* EuOI [P4/nmm]: r2SCAN formation energy -2.48 eV/atom
* KCs<sub>2</sub>BP<sub>2</sub> [R-3m, no. 166]: HSE06 calculated energy band gap 2.48 eV
* RbPbCl3 [Pnma]: r²SCAN+rVV10 calculated energy band gap 3.95 eV
* PbGd2TiO6 [Cmc21]: r2SCAN largest atomic magnetic moment 6.84 Bohr magnetons, volume magnetization μ<sub>0M</sub> 0.00 T, energy of the lowest non-ferromagnetic order relative to the ferromagnetic state -2 meV per magnetic atom
* CuEuSb [P6<sub>3</sub>/mmc, no. 194]: r2SCAN shear modulus 37 GPa, E-modulus 92 GPa
* KGe2N3 [Pbcn]: r2SCAN V/N 13.1 Å³/atom
* BiSb<sub>3</sub>O<sub>4</sub>Br<sub>4</sub> [Amm2, no. 38]: r²SCAN+D4 exfoliation energy normalised by in-plane area 14.8 meV Å⁻², single-layer E<sub>vac</sub> − E<sub>VBM</sub> (E<sub>vac</sub> − E<sub>F</sub> for a metal) 6.95 eV, net magnetic moment per unit area of a freestanding monolayer 0 μB per nm², calculated minimum vertical gap of the isolated monolayer minus its band gap 0.04 eV, calculated E<sub>g</sub>(monolayer) − E<sub>g</sub>(bulk) 0.18 eV
* Ti<sub>3</sub>Cl<sub>2</sub> [P-3m1, no. 164]: rev-vdW-DF2 calculated energy band gap 0.00 eV
* Ti<sub>4</sub>Li<sub>3</sub>O<sub>9</sub> [C2/m, no. 12]: r2SCAN formation energy -3.00 eV/atom
* Rh2TiSi [Pnma]: PBE net magnetization 0.00 Bohr magnetons per atom
* BaMgC<sub>2</sub>O<sub>6</sub> [R-3c, no. 167]: r2SCAN formation energy -2.33 eV/atom; vs experiment: formation enthalpy = -2351 kJ/mol (298.15 K, temperature dependence of the solubility product)
* Bi<sub>2</sub>Se<sub>3</sub> [C2/m, no. 12]: HSE06+D3 calculated energy band gap 1.28 eV; vs experiment: Bi2Se3 (tetradymite, R-3m): band gap = 0.27 eV (298 K)
* Fe<sub>5</sub>GeTe<sub>2</sub> [I4/mmm, no. 139]: r²SCAN+rVV10 net magnetization 1.62 Bohr magnetons per atom
* CoYSi<sub>2</sub> [Cmcm, no. 63]: r²SCAN+rVV10 formation energy -0.77 eV/atom
* PbBr<sub>2</sub> [Fm-3m, no. 225]: vdW-DF-cx volumetric mass density 6.27 g cm⁻³; vs experiment: PbBr2 (lead chloride type, Pnma): density = 6.6 g/cm³
* WVNaSbO<sub>8</sub> [P2, no. 3]: r²SCAN+U volumetric mass density 6.22 g cm⁻³
* BeCu<sub>4</sub>Ti [P6<sub>3</sub>mc, no. 186]: r2SCAN volumetric mass density 7.33 g cm⁻³, E<sub>hull</sub> (compound itself excluded from the hull) 38 meV/atom, cohesive energy per atom 4.10 eV/atom, density of states at the Fermi level 0.34 per eV per atom
* SnS4 [P-1]: r²SCAN+rVV10 formation energy -0.28 eV/atom
* NbTeBr<sub>3</sub> [P-1, no. 2]: r²SCAN+rVV10 V/N 31.2 Å³/atom
* FeBiLaKO<sub>6</sub> [C2/c, no. 15], transition: Néel: r²SCAN+U fit to orders, Monte Carlo antiferromagnetic ordering temperature T_N by total-energy mapping 114 K
* PtS2 [C2/m]: r²SCAN+D4 net magnetization 0.00 Bohr magnetons per atom
* VF<sub>2</sub> [Pa-3, no. 205]: r²SCAN+U volumetric mass density 4.34 g cm⁻³, E<sub>hull</sub> (compound itself excluded from the hull) 14 meV/atom; vs experiment: VF2 (P42/mnm): density = 3.96 g/cm³ (293 K)
* CdKP [P4/nmm, no. 129]: r2SCAN volumetric mass density 3.91 g cm⁻³, cohesive energy per atom 2.25 eV/atom
* VFeK<sub>2</sub>F<sub>6</sub> [Fm-3m, no. 225]: r2SCAN formation energy -2.89 eV/atom